First-principles data

G0W0 from r2SCAN gives K3Nb2AsSe11 (space group Cc) (on the r2SCAN+rVV10 structure) a computed lowest direct bandgap of 2.31 eV. MACE-MPA-0 (a learned potential that was trained on PBE), at its own relaxed structure and not DFT's predicts that cubic Laves phase SmRh2 has an average volume per atom of 18.6 Å³ per atom. When it is measured, the volume is 17.61 Å³/atom (diffraction). LDA predicts that calcium iodide (CaI2) (space group P-3m1, #164) has a lattice parameter a of 4.350 angstrom and a c lattice constant of 6.761 angstrom. Measurements on it find a = 4.48, c = 6.96 Å (diffraction). r2SCANh predicts that zinc aluminate spinel has a G (polycrystalline average) of 113 GPa, an E_iso of 288 GPa, a Poisson's ratio (polycrystalline average) of 0.280, a c11 of 313 GPa, a c12 of 171 GPa and a c13 of 171 GPa. When it is measured, the shear modulus is 95.1 GPa (gahnite, Voigt-Reuss-Hill average, Brillouin scattering), the Young's modulus is 242 GPa (spinel, ceramic, fully dense), the C11 is 295 GPa (spinel, single crystal, 298 K, Brillouin scattering) and the C12 is 163 GPa (spinel, single crystal, 298 K, Brillouin scattering). HSE06 predicts that chalcopyrite copper indium sulfide (using the r²SCAN-relaxed structure) has a computed electronic band gap of 1.20 eV. In experiments on it, the band gap is 1.53 eV (bulk). PBE gives LiSrBO3 (space group P2_1/c, #14) a lattice parameter a of 6.666 angstrom, a b lattice parameter of 6.680 angstrom, a c lattice constant of 7.880 angstrom and a β angle of 123.90 °. Experiment gives LiSrBO3 (P21/c) a = 6.476, b = 6.684 Å (diffraction, on the paper's own axes). PBEsol, at 300 K with vibrations, on the crystal relaxed again in that gives zinc-blende indium antimonide (space group F-43m, #216) an average volume per atom of 34.8 Å³ per atom. As measured, it has a volume of 33.98 Å³/atom (diffraction). B3LYP predicts that orthorhombic iron disilicide has an average volume per atom of 12.5 Å³ per atom. As measured, it has a volume of 12.54 Å³/atom (diffraction). LDA predicts that Ba9SrTi10O30 (space group P4) (remark: of the electrons alone, at long wavelengths) has a refractive index n of 2.53 and an optical birefringence of 0.0921. CAM-B3LYP gives Ag7PbP3S12 (space group P2_1/c, #14) (using the r²SCAN-relaxed structure) a computed lowest direct bandgap of 5.42 eV. PBE gives rock-salt RbI (space group Fm-3m) an average volume per atom of 52.5 Å³ per atom. In experiments on it, the volume is 49.21 Å³/atom (diffraction). SCAN gives Magnéli phase V5O9 a formation energy per atom of -2.71 eV atom⁻¹. Experimentally, V5O9 (P-1) has a formation enthalpy of -3380.4 kJ/mol (298 K). AM05 predicts that triiron phosphide (Fe3P) (space group I-4, #82) has a net magnetic moment μ of 1.29 μB per atom. In experiments on Fe3P (I-4), the saturation moment per atom is 1.35 μB. vdW-DF2 predicts that neodymium zirconate (Nd2Zr2O7) (space group Fd-3m, #227) has a formation energy per atom of -3.83 eV atom⁻¹. In experiments on it, the formation enthalpy is -4122 kJ/mol (298 K). r2SCAN+rVV10 predicts that zinc-blende HgSe (space group F-43m) has an E_coh of 1.95 eV atom⁻¹. When it is measured, the cohesive energy is 80 kcal/mol. AM05 gives K3B6O10Br (space group R3m, #160) a lattice parameter a of 10.144 angstrom and a c lattice constant of 9.013 angstrom. When it is measured, a = 10.115, c = 8.859 Å (293 K, diffraction).